First-principles data

According to r2SCAN, the Pt-Bi compound Pt2Bi3 [No. 148] has a ΔEf of -0.25 eV atom⁻¹.

According to r²SCAN+D4, the lutetium carbide Lu3C [No. 164] has a ΔEf of -0.34 eV atom⁻¹.

According to r2SCAN, the silver lead phosphide Ag2PbP2 [No. 63] (no spin) has a ΔEf of 0.06 eV atom⁻¹.

According to r²SCAN+rVV10, TeSe5 [No. 5] has a ΔEf of -0.01 eV atom⁻¹.

According to r2SCAN, the lanthanum lutetium zirconium sulfide La2LuZr5S11 [No. 8] has a ΔEf of -2.06 eV atom⁻¹.

According to HSE06, Cu3AsS4 [No. 215] has a ΔEf of -0.27 eV atom⁻¹. As measured, Cu3AsS4 (Pmn21) has a formation enthalpy of -0.2231 eV/atom (powder, 298 K, EMF).

At the r2SCAN level, the titanium manganese germanide TiMn6Ge6 [No. 191] shows a ΔEf of -0.22 eV atom⁻¹.

At the r2SCAN level, Pt3GeO8 [C2/m] shows a ΔEf of -0.91 eV atom⁻¹.

According to r2SCAN, CaY2Cu2 [P4/mbm] has a ΔEf of -0.09 eV atom⁻¹.

According to r2SCAN, the yttrium scandium platinum phosphide Y2ScPt7P3 [No. 119] has a ΔEf of -1.23 eV atom⁻¹.

According to r²SCAN+U+rVV10, the vanadium oxide V2O5 [No. 129] has a ΔEf of -2.24 eV atom⁻¹. In experiments on V2O5 (orthorhombic, Pmmn), the formation enthalpy is -1551 kJ/mol (298 K).

At the HSE06+D3 level, AgIn11Si12Se36 [No. 5] shows a ΔEf of -0.55 eV atom⁻¹.

At the r²SCAN+rVV10 level, Cs2SrB3CN2 [No. 5] shows a ΔEf of -0.70 eV atom⁻¹.

At the r²SCAN+U level, Sr16Mn8O29 [P1] shows a ΔEf of -2.77 eV atom⁻¹.

According to r2SCAN, B4O3N2 [No. 8] has a ΔEf of -2.00 eV atom⁻¹.

According to r²SCAN+rVV10, the aluminum chromium telluride Al7Cr3Te14 [No. 143] has a ΔEf of -0.48 eV atom⁻¹.